CaGeN2 (space group R-3m) was studied in PBEsol, where its theoretical density equals 3.389 g/cm^3, its average nearest-neighbor distance equals 1.881 angstrom, its cell parameter a equals 3.715 angstrom, its unit cell dimension c equals 17.30 angstrom and its mean Ge-site bond distance (CN = 2) equals 1.689 angstrom.
Within PET-OMat-S (machine-learned potential), NbTiN2 (space group P-6m2) is found to have an atomic volume of 10.5 A^3/atom.
delafossite InCuO2 (space group R-3m) was studied in PBE (remark: doubtful: the gap is so narrow that the bands may be inverted), where its directional harmonic mean hole mass ⟨1/mh*⟩⁻¹ equals 3.660 m_0.
Within PBEsol, hcp Y (+1% biaxial strain in the (0001) plane) is found to have an atomic volume of 31.8 A^3/atom. Experimentally, unstrained Y (P63/mmc) has a volume of 33.18 Å³/atom (diffraction).
hcp Hf (space group P63/mmc) was studied in PBEsol, where its atomic volume equals 21.5 A^3/atom. As measured, it has a volume of 22.38 Å³/atom (diffraction).
Within PBE, 4H-Ag (space group P63/mmc) is found to have a N(E) within ~0.2 eV of EF of 0.278 states/eV per atom and an average Fermi velocity of 13.64 10⁵ m/s.
Within PBEsol, fcc Au is found to have a cell parameter a of 4.080 angstrom, a theoretical density of 19.27 g/cm^3, an average nearest-neighbor distance of 2.885 angstrom and a mean nearest-neighbour (NN) distance of gold for a coordination number of 12 of 2.885 angstrom. In the lab, Au (Fm-3m) shows a = 4.079 Å (cubic, 300 K) and a density of 19.32 g/cm³ (cast).
zinc-blende AlP (space group F-43m) (+2.4% shear strain between [110] and [001]) was studied in WC, where its computed band gap equals 1.34 eV. In the lab, unstrained AlP (F-43m) shows a band gap of 2.45 eV (300 K, indirect absorption edge).